Simulation summary

Task: estimate the PET-MAD-S 1.6 (machine-learned potential) result for Mo2Ru2CAs3 [P3m1].
Answer: volume 14 Å³/atom

Q: What does rSCAN give for gamma-P3N5 [Imm2] (-2.4% biaxial strain parallel to (001))?
A: The volume is 9 Å³/atom.
When unstrained P3N5 (Imm2) is measured, the volume is 9.25 Å³/atom (diffraction).

Task: estimate the SevenNet-0 (machine-learned potential) result for ordered Sc0.75In0.25N [C2/m].
Answer: volume 12 Å³/atom

Task: estimate the SevenNet-0 (machine-learned potential) result for SnPbHf2O6 [Amm2] (+1% biaxial strain parallel to (010)).
Answer: volume 15 Å³/atom

Q: What does DFT-PBE give for TiWCu2 [Pmm2]?
A: The volume is 14 Å³/atom.

Task: estimate the DFT (r2SCAN) result for Ta3VO10 [Pm] (+3% biaxial strain in the (001) plane).
Answer: volume 14 Å³/atom

Task: estimate the AM05 result for HfSF2 [P4/mmm].
Answer: volume 20 Å³/atom

Q: What does PET-OMat-S (machine-learned potential) give for TiV2NbSi8 [Pmm2] (-2% biaxial strain parallel to (001))?
A: The volume is 14 Å³/atom.

Task: estimate the MACE-MPA-0 (machine-learned potential) result for ordered CdIn0.5Ga1.5O4 [R-3m].
Answer: volume 12 Å³/atom

Task: estimate the MACE-MPA-0 (machine-learned potential) result for NiAs-type CrSb.
Answer: volume 21 Å³/atom
Measurements on it find a volume of 19.88 Å³/atom (diffraction).

Q: What does DFT (LDA) give for wurtzite GaAs [P63mc]?
A: The volume is 22 Å³/atom.
Measurements on GaAs (F-43m) find a volume of 22.59 Å³/atom (diffraction).

Task: estimate the DFT (r2SCAN) result for W5Mo2N7 [P-6m2] (ε_[0001] = -1%, uniaxial).
Answer: volume 10 Å³/atom

Task: estimate the DFT-PBEsol result for B3 BeS (ε_[001] = -1.5%, uniaxial).
Answer: volume 14 Å³/atom

Task: estimate the DFT-PBE result for LiMg2Hg [Fm-3m].
Answer: volume 20 Å³/atom

Task: estimate the PET-OMAD-S (machine-learned potential) result for TaRu2Al [P4/mmm] (ε_[100] = -0.75%, uniaxial).
Answer: volume 14 Å³/atom

Task: estimate the PET-MAD-S 1.6 (machine-learned potential) result for InGa3Al2N6 [P3m1] (+1.2% biaxial strain parallel to (0001)).
Answer: volume 12 Å³/atom

Task: estimate the PET-OMAD-S (machine-learned potential) result for ordered In0.5Al0.5As0.5P0.5 [Pmm2].
Answer: volume 24 Å³/atom

Q: What does EAM (force field) give for Ta6Co7 [R-3m]?
A: The volume is 14 Å³/atom.

Task: estimate the DFT (LDA) result for CaGaGeH [P3m1] (+1% biaxial strain parallel to (0001)).
Answer: volume 17 Å³/atom
As measured, unstrained CaGaGeH (P3m1) has a volume of 17.90 Å³/atom (diffraction).

Task: estimate the DFT-PBE result for half-Heusler ZrCoAs.
Answer: volume 17 Å³/atom

Q: What does Tersoff (force field) give for ordered Ge0.0625Si0.9375 [Amm2] (-1.6% biaxial strain parallel to (010))?
A: The volume is 20 Å³/atom.

Q: What does DFT-PBE give for VCoSi [F-43m]?
A: The volume is 13 Å³/atom.
Experiment gives VCoSi (Pnma) a volume of 12.23 Å³/atom (293 K, diffraction).

Q: What does DFT (r2SCAN) give for ordered Zr0.25Ti0.75Si0.5Ge0.5 [Pm] (-0.5% biaxial strain parallel to (001))?
A: The volume is 16 Å³/atom.

Q: What does DFT-PBEsol give for ordered Ge0.5Si0.5O2 [Cmmm]?
A: The volume is 9 Å³/atom.